Computed values

When WTlOIBr3 [Cm] is calculated with optB86b-vdW (remark: doubtful: it includes the strain energy of another functional's geometry), the ΔH<sub>mix</sub> relative to WTlOBr<sub>4</sub> (C2/m) and WTlOI<sub>4</sub> (C2/m) is 0.707 meV atom⁻¹.

We ran DFT-r2SCAN on Ga2Al3P5 [Imm2] and found that its formation energy is -0.65 eV atom⁻¹.

When the La-Cu-Ga compound LaCu<sub>2</sub>Ga<sub>3</sub> [#191] is calculated with OFR2, the formation energy is -0.46 eV atom⁻¹.

We ran DFT-PBEsol on the calcium zinc oxide Ca<sub>2</sub>ZnO<sub>3</sub> [#164] and found that its C<sub>13</sub> is 80.25 GPa, its C<sub>33</sub> is 230.7 GPa, its C<sub>44</sub> is 56.85 GPa, its Poisson's ratio ν<sub>H</sub> in the Hill approximation is 0.345, its polycrystalline longitudinal elastic wave velocity v<sub>l</sub> is 6.628 km s⁻¹ and its S-wave velocity of the polycrystalline material is 3.221 km s⁻¹.

We ran DFT-r2SCAN on the Sc-Fe-Ga compound ScFeGa<sub>5</sub> [#123] and found that its lowest zone-center optical phonon frequency (negative if imaginary) is 96.31 cm⁻¹.

When GaN [Cmc21] is calculated with PET-OMAD-S (machine-learned potential), the C<sub>44</sub> is 87.41 GPa, the largest normal-mode wavenumber at the simulation cell's Brillouin-zone center is 673.5 cm⁻¹, the Poisson's ratio ν<sub>H</sub> in the Hill approximation is 0.263, the polycrystalline longitudinal elastic wave velocity v<sub>l</sub> is 7.224 km s⁻¹, the S-wave velocity of the polycrystalline material is 4.095 km s⁻¹ and the Debye characteristic temperature from elastic data is 602.6 K. When GaN (P63mc) is measured, the Poisson's ratio is 0.23 (biaxial strain, survey of literature data, x-ray lattice strain), the longitudinal speed of sound is 7.799 km/s (single crystal, average of measured single-crystal elastic constants) and the transverse speed of sound is 4.444 km/s (single crystal, average of measured single-crystal elastic constants). When GaN (wurtzite, P63mc) is measured, the Debye temperature is 600 K.

When Ba<sub>4</sub>SiGeO<sub>4</sub>Se<sub>4</sub> [#6] is calculated with DFT-r2SCAN, the calculated minimum direct energy gap is 2.547 eV.

When K<sub>2</sub>SrGeCl<sub>6</sub> [#146] is calculated with DFT-r2SCAN (remark: doubtful: two programs disagree under PBEsol), the c is 18.71 angstrom.